Calculated properties

| Formula | Space group | Case | Theory | Volume per atom [Å3/atom] | lab value |
|---|---|---|---|---|---|
| Ir3Co | Cmmm | +2.25% biaxial strain in the (001) plane | PBEsol | 14 | - |
| PdNiGe2 | Pmc2_1 | -0.75% uniaxial strain along [010] | PBEsol | 14 | - |
| Sr2ZrRuO6 | P4/mbm | -1% uniaxial strain along [110] | LDA | 12 | - |
| ZnO | P63mc | - | r2SCAN | 12 | - |
| LiAgP2S6 | C2 | - | PBEsol | 20 | - |
| LaZn | Pm-3m | - | PET-MAD-S 1.6 (machine-learned potential) | 26 | volume = 26.37 Å³/atom (diffraction) |
| Mg4Zn3O7 | R3m | +1% biaxial strain in the (0001) plane | rigid-ion Morse (force field) | 9 | - |
| tungsten(VI) sulfide | Pm-3m | - | RPBE | 26 | - |
| FeAl2F9 | P-3m1 | +1% biaxial strain in the (0001) plane | PBE | 13 | - |
| PbGeSe3 | P3m1 | -3% biaxial strain in the (0001) plane | rVV10 | 26 | - |
| AuAlO2 | R-3m | - | PBE | 11 | - |
| ordered Sn0.3Ge0.3Si0.4 | Imm2 | -0.75% uniaxial strain along [010] | PBE | 26 | - |
| MnP-type platinum monogermanide | - | - | PET-OMAD-S (machine-learned potential) | 16 | volume = 16.08 Å³/atom (diffraction) |
| rutile niobium(IV) oxide | - | - | PBEsol | 12 | NbO2 (I41/a): volume = 11.72 Å³/atom (diffraction) |
| BeMgO2 | P3m1 | - | SevenNet-0 (machine-learned potential) | 10 | - |
| ordered In0.5Ga0.5As | R-3m | - | PET-OMat-S (machine-learned potential) | 22 | - |
| BaSrNBr | R3m | -1.2% uniaxial strain along [0001] | PBEsol | 26 | - |
| ordered Hf0.25Zr0.75O2 | P-4m2 | -2% uniaxial strain along [110] | PBEsol | 11 | - |
| ζ′-Au5Sn | - | - | MACE-MPA-0 (machine-learned potential) | 19 | volume = 17.88 Å³/atom (diffraction) |
| PtCoNi2Si4 | Pm | - | MACE-MPA-0 (machine-learned potential) | 13 | - |
| Co2CuAl2 | R-3m | -3.6% biaxial strain in the (0001) plane | EAM (force field) | 13 | - |
| 4H-carborundum | P6_3mc | +0.75% biaxial strain in the (0001) plane | PBE | 11 | unstrained SiC (R3m): volume = 10.33 Å³/atom (diffraction) |
| ordered Sn0.3Ge0.4Si0.3 | Cm | -3% biaxial strain in the (001) plane | MACE-MPA-0 (machine-learned potential) | 25 | - |
| cubic perovskite KPbBr3 | Pm-3m | - | MACE-MPA-0 (machine-learned potential) | 43 | - |
| TiNbMo2 | Imm2 | -2.25% biaxial strain in the (001) plane | PBE | 16 | - |
| ordered In0.8Ga0.2Sb0.4As0.6 | R3m | - | PBEsol | 30 | - |
| GeSi2N4 | Pm | +2% biaxial strain in the (001) plane | PET-MAD-S 1.6 (machine-learned potential) | 11 | - |
| Li2SrTa2O7 | I4/mmm | +3% uniaxial strain along [001] | PBE | 12 | unstrained Li2SrTa2O7 (I4/mmm): volume = 11.83 Å³/atom (diffraction) |
| Fe3Ni5 | Pmm2 | - | EAM (force field) | 11 | - |
| RuIr3Si8 | C2/m | - | PBEsol | 15 | - |
| Na3NbO8 | I-42m | +2% biaxial strain in the (001) plane | PBE | 13 | - |
| ordered In0.75Al0.25As | P3m1 | - | SevenNet-l3i5+D3(BJ) (machine-learned potential) | 27 | - |